Calculated properties

| formula | space group | system | theory | mean atomic volume [Å^3/atom] | experiment |
|---|---|---|---|---|---|
| Co0.5Mg0.5CrO4 | Cmcm | random alloy | r2SCAN+U | 12.0 | - |
| LiYbCu2P2 | P-3m1 | - | r2SCAN meta-GGA | 14.8 | - |
| monoclinic AgAu₂F₈ | P2₁/c, #14 | - | r2SCAN meta-GGA | 14.4 | volume = 14.38 Å³/atom (diffraction) |
| Cu2InO4 | I41/a | - | r2SCAN meta-GGA | 10.3 | - |